DFT results

According to r²SCAN, NiCu5 [Cmmm, orthorhombic] has an E_form of 0.01 eV per atom.

According to r²SCAN, MgPd2 [Pnma, orthorhombic] has a cell volume per atom of 15.3 Å^3/atom.

According to HSE06, LiNiNbO4 [P4322, tetragonal] has an E_form of -2.28 eV per atom.

According to r2SCAN, with faces that a learned potential relaxed and DFT didn't, Ti3BiTe [P21/m, monoclinic] has a 5 nm particle formation energy from slabs optimized with a machine learning potential rather than DFT of -0.275 eV per atom.

At the r²SCAN level, Mg6Se5S [C2/m] shows a magnetization M of 0.00 μB per atom.

At the r2SCAN+rVV10 level, the (0001) surface of CrTi3Se8 [R-3m] shows an E_vac − EF of 5.95 eV.

At the RPBE level, the Cu2HgGeTe3S(001) surface [Cm, monoclinic] (remark: relaxed again to a volume 10% larger than its try's) shows a ΔE_H (RPBE) of 0.63 eV.

At the r²SCAN level, Mn8Ge [Fmmm, orthorhombic] shows a site magnetic moment (max.) of 3.81 μB, a saturation magnetisation μ_0M_s of 0.00 T and an abs(P(EF)) of 0.00 %.

At the PBEsol level, Nb5Te4 [I4/m, tetragonal] shows a specific surface energy of the easiest face in its most favourable termination of 0.29 J/m^2.

At the r²SCAN level, EuAlF5 [Immm, orthorhombic] shows an elongation of the Wulff polyhedron of 1.08, a Wulff shape flatness of 1.52, a Wulff area ratio A_{hkl}/A_total for the dominant form of 52 %, a weighted surface energy γ̄ (Wulff shape) of 0.498 J/m^2, an E_form (5 nm NP) of -3.860 eV per atom and an equilibrium crystal shape (ECS) sphericity Ψ of 0.89.

At the HSE06 level, rutile tin dioxide shows a theoretical minimum direct band gap of 2.84 eV and a theoretical band gap in the presence of spin-orbit coupling of 2.85 eV. In the lab, it shows a band gap of 3.6 eV (300 K, optical) and a band gap of 3.7 eV (rutile, 0 K).

According to r²SCAN, the β-tantalum(100) surface [P42/mnm, tetragonal] has a surface energy γ of 2.85 J/m^2. When Ta (Im-3m) is measured, the mean surface energy is 2.5 J/m² (solid-vapor, at the melting point).